DFT-HSE06 gives CuTiTaO5 in P21 a B (HSE06) of 89 GPa, a HSE06 shear modulus G of 41 GPa and a Young's modulus calculated with HSE06 of 106 GPa.
DFT-HSE06 gives ThGaSi in I41md a B (HSE06) of 107 GPa, a HSE06 shear modulus G of 41 GPa and a Young's modulus calculated with HSE06 of 109 GPa.
DFT-HSE06 predicts that WC-type VN in P-6m2 has a B (HSE06) of 387 GPa, a HSE06 shear modulus G of 305 GPa and a Young's modulus calculated with HSE06 of 725 GPa. When VN (Fm-3m) is measured, the bulk modulus is 267.7 GPa (film, from elastic constants measured by line-focus acoustic microscopy) and the shear modulus is 159 GPa (isotropic average). When VN (cubic, Fm-3m) is measured, the Young's modulus is 380 GPa (298 K).
DFT-HSE06 gives Mg8GeSi3O16 in P-4m2 a B (HSE06) of 187 GPa, a HSE06 shear modulus G of 121 GPa and a Young's modulus calculated with HSE06 of 298 GPa.
DFT-HSE06 gives HfTiWAu in P4/nmm a B (HSE06) of 168 GPa, a HSE06 shear modulus G of 47 GPa and a Young's modulus calculated with HSE06 of 129 GPa.